DFT results

Task: estimate the r²SCAN+D3(BJ)-ATM result for monoclinic Ga2Al2As3Sb (Cm, no. 8).
Answer: calculated largest energy gap near the Fermi level 0.474 eV and calculated ε(lowest unoccupied) − ε(highest occupied) 0.474 eV

Task: estimate the HSE06 result for Te replacing As (Te_As) in orthorhombic B4PAsSb2 (Pmm2, no. 25) (sublattice concentration 1/8).
Answer: calculated largest energy gap near the Fermi level 0.737 eV and calculated ε(lowest unoccupied) − ε(highest occupied) 0.000 eV

Task: estimate the r²SCAN+D4 result for N replacing O (N_O) (site 1 of 3) in orthorhombic silica (Pnnm, no. 58) (x_N = 3.12%).
Answer: calculated largest energy gap near the Fermi level 3.750 eV and calculated ε(lowest unoccupied) − ε(highest occupied) 1.769 eV
Measurements on undoped SiO2 (phase not stated) find a band gap of 9.0 eV (indirect).

Task: estimate the DD-RSH-CAM result for monoclinic CdZn2S3 (Cm, no. 8).
Answer: calculated largest energy gap near the Fermi level 3.484 eV and calculated ε(lowest unoccupied) − ε(highest occupied) 3.484 eV

Task: estimate the DD-RSH-CAM result for P replacing Se (P_Se) (3-fold site) in rhombohedral PbCdSe2 (R3m, no. 160) (sublattice concentration 1/14) (remark: doubtful).
Answer: calculated largest energy gap near the Fermi level 0.656 eV and calculated ε(lowest unoccupied) − ε(highest occupied) 0.656 eV

Q: What does LDA give for Pd replacing Ca (Pd_Ca) in K2NiF4-type dicalcium silicate (I4/mmm, no. 139) (x_Pd = 25%) (remark: doubtful)?
A: The calculated largest energy gap near the Fermi level is 1.848 eV.

Q: What does r²SCAN+rVV10 give for a neutral S antisite on the Sn site (S_Sn) (site 2 of 2) in trigonal Hf3Sn2S3Se7 (P3m1, no. 156) (periodic cell with 45 atoms)?
A: The calculated largest energy gap near the Fermi level is 0.980 eV and the calculated ε(lowest unoccupied) − ε(highest occupied) is 0.980 eV.

Task: estimate the r²SCAN result for a neutral S vacancy defect (Vac_S) (next to 1 Hg and 3 Zn) in trigonal Mg2HgZnS4 (P3m1, no. 156) (periodic cell with 32 atoms).
Answer: calculated largest energy gap near the Fermi level 1.609 eV and calculated ε(lowest unoccupied) − ε(highest occupied) 1.609 eV

Task: estimate the MVS result for K replacing Ra (K_Ra) in cubic Ra2LuSbO6 (Fm-3m, no. 225) (sublattice concentration 1/8).
Answer: calculated largest energy gap near the Fermi level 4.583 eV and calculated ε(lowest unoccupied) − ε(highest occupied) 0.000 eV

Q: What does HSE06 give for cubic barium aluminum tantalate (Fm-3m, no. 225)?
A: The calculated largest energy gap near the Fermi level is 5.176 eV and the calculated ε(lowest unoccupied) − ε(highest occupied) is 5.176 eV.

Q: What does HSE06 give for Cd replacing Ca (Cd_Ca) in rock salt quicklime (Fm-3m, no. 225) (sublattice concentration 1/16)?
A: The calculated largest energy gap near the Fermi level is 5.286 eV and the calculated ε(lowest unoccupied) − ε(highest occupied) is 5.286 eV.
In experiments on undoped CaO (Fm-3m), the band gap is 7.0 eV.

Q: What does DD-r²SCANH give for Mg replacing Pt (Mg_Pt) in tetragonal platinum(II) sulfide (x_Mg = 6.25%)?
A: The calculated largest energy gap near the Fermi level is 1.163 eV and the calculated ε(lowest unoccupied) − ε(highest occupied) is 1.163 eV.
When undoped PtS (P42/mmc) is measured, the band gap is 0.64 eV (thermal gap).

Task: estimate the PBE0 result for rhombohedral IrTe6I3 (R-3c, no. 167).
Answer: calculated largest energy gap near the Fermi level 2.149 eV and calculated ε(lowest unoccupied) − ε(highest occupied) 2.149 eV

Q: What does DD-RSH-CAM give for alpha-As2Te3 (C2/m)?
A: The calculated largest energy gap near the Fermi level is 0.658 eV and the calculated ε(lowest unoccupied) − ε(highest occupied) is 0.658 eV.
As measured, it has a band gap of 1.0 eV (monoclinic, 0 K).

Task: estimate the PBEsol0 result for bixbyite indium(III) oxide (Ia-3, no. 206).
Answer: calculated largest energy gap near the Fermi level 3.392 eV and calculated ε(lowest unoccupied) − ε(highest occupied) 3.392 eV
Measurements on In2O3 (Ia-3) find an optical gap of 3.7 eV (roughly, the onset of strong absorption, above a weak onset, at an unstated temperature).

Q: What does HSE06+D3(BJ) give for rhombohedral YInSe3 (R3m, no. 160)?
A: The calculated largest energy gap near the Fermi level is 1.486 eV and the calculated ε(lowest unoccupied) − ε(highest occupied) is 1.486 eV.

Task: estimate the HSE06 result for a neutral Mn interstitial in Cs2LiMnH6 (P-3) (30-atom cell).
Answer: calculated largest energy gap near the Fermi level 2.106 eV, calculated ε(lowest unoccupied) − ε(highest occupied) 2.106 eV, total spin magnetic moment of the cell 9 Bohr magnetons and maximum local spin moment 4.173 Bohr magnetons

Q: What does HSE06 give for N replacing O (N_O) in cubic Ra2YOsO6 (Fm-3m, no. 225) (sublattice concentration 1/18) (remark: not the ground state; doubtful)?
A: The calculated largest energy gap near the Fermi level is 0.686 eV.

Q: What does r²SCAN+D3(BJ) give for S replacing O (S_O) in rhombohedral Sr3CaIrO6 (R-3c, no. 167) (sublattice concentration 1/24) (remark: doubtful: the cells may differ in a second way, such as a distortion that only some of them made, so their differences needn't come from the stated change)?
A: The calculated largest energy gap near the Fermi level is 2.110 eV and the calculated ε(lowest unoccupied) − ε(highest occupied) is 0.103 eV.

Task: estimate the HSE06+D3(BJ) result for P replacing Se (P_Se) in trigonal WMoS3Se (P-3m1, no. 164) (sublattice concentration 1/6) (remark: doubtful).
Answer: calculated largest energy gap near the Fermi level 1.123 eV, total spin magnetic moment of the cell 0.499 Bohr magnetons and maximum local spin moment 0.153 Bohr magnetons

Q: What does HSE12 give for Ga replacing Se (Ga_Se) in monoclinic YSeO3F (P21/c, no. 14) (sublattice concentration 1/4)?
A: The calculated largest energy gap near the Fermi level is 4.128 eV, the calculated ε(lowest unoccupied) − ε(highest occupied) is 2.003 eV, the total spin magnetic moment of the cell is 1 Bohr magnetons and the maximum local spin moment is 0.289 Bohr magnetons.

Task: estimate the PBEsol result for S replacing C (S_C) in 2H-silicon carbide (sublattice concentration 1/18).
Answer: calculated largest energy gap near the Fermi level 1.840 eV and calculated ε(lowest unoccupied) − ε(highest occupied) 0.000 eV
As measured, undoped SiC (2H, P63mc) has a band gap of 3.33 eV (indirect).

Task: estimate the r²SCAN result for In substituting for Pb (5-fold site) in Pb3CdS4 (Imm2) (1 in 9) (remark: doubtful: the moment doesn't fit the electron count, so bands are partly filled on this k-mesh).
Answer: calculated largest energy gap near the Fermi level 0.645 eV and calculated ε(lowest unoccupied) − ε(highest occupied) 0.000 eV

Task: estimate the DD-RSH-CAM result for rhombohedral tetracesium lead hexabromide.
Answer: calculated largest energy gap near the Fermi level 6.291 eV and calculated ε(lowest unoccupied) − ε(highest occupied) 6.291 eV
When Cs4PbBr6 (R-3c) is measured, the optical gap is 3.6 eV (powder, 295 K, diffuse reflectance).